Computed values

According to WC, Ba$_{3}$Pd$_{3}$Zn$_{3}$Ga$_{2}$Si in Cm, #8 has a density of states within about 0.4 eV of the Fermi level of 0.576 states/eV per atom.
At the DFT-PBEsol level, TiAu2Sn in P4/mmm shows a bulk modulus of 140 GPa.
At the DFT-r2SCAN level, NbTaSi$_{2}$C$_{4}$ in P3m1, #156 shows a lattice constant a of 3.219 Å, a lattice constant c of 10.97 Å, a density of 6.375 g/cm³, a mean distance to the nearest neighbour of 1.960 Å, a shortest distance from Nb to its first shell of neighbours of 2.043 Å and a longest distance from Nb to its first shell of neighbours of 2.209 Å.
At the DFT-PBEsol level, PdCaF$_{6}$ in R-3, #148 shows a calculated smallest direct gap of 2.184 eV.
At the DFT-HSE06 level, Sc$_{3}$GaSe$_{4}$Te$_{2}$ in C2, #5 shows a hole mass (harmonic mean over directions) of 0.233 m_e.
At the DFT-HSE06 level, AlSiTe$_{3}$ in P-31m, #162 shows a calculated smallest direct gap of 1.870 eV.
At the DFT-PBEsol level, Ag2CuSn in Amm2 shows a volume of 17.5 Å³ per atom.
As measured, ZnP2 (β, monoclinic) has a band gap of 1.6 eV (single crystal, exciton series limit, exciton absorption series). At the DFT-HSE06 level, zinc diphosphide in I4$_{1}$22, #98 shows a calculated band gap of 1.66 eV.
According to PET-OMat-S+D3(BJ) (machine-learned potential), CdHgZn$_{2}$S$_{4}$ in P-42m, #111 has a shear modulus (Hill average) of 23.04 GPa, a Young's modulus (Hill average) of 61.91 GPa, an elastic constant C11 of 82.39 GPa, an elastic constant C12 of 55.58 GPa, an elastic constant C13 of 57.89 GPa and an elastic constant C33 of 87.37 GPa.
According to DFT-PBEsol, LaCuAlSi$_{2}$ in I4mm, #107 has a resistivity at 300 K of 17.2 μΩ cm.
When unstrained AgAlSe2 (I-42d) is measured, the band gap is 2.5 eV. At the PBEsol+D3(BJ) level, chalcopyrite silver aluminium selenide (-2% uniaxial strain along [100]) shows a calculated band gap of 1.12 eV.
According to DFT-PBEsol, FeIrSi$_{2}$ in P4/mmm, #123 has a bulk modulus of 260 GPa.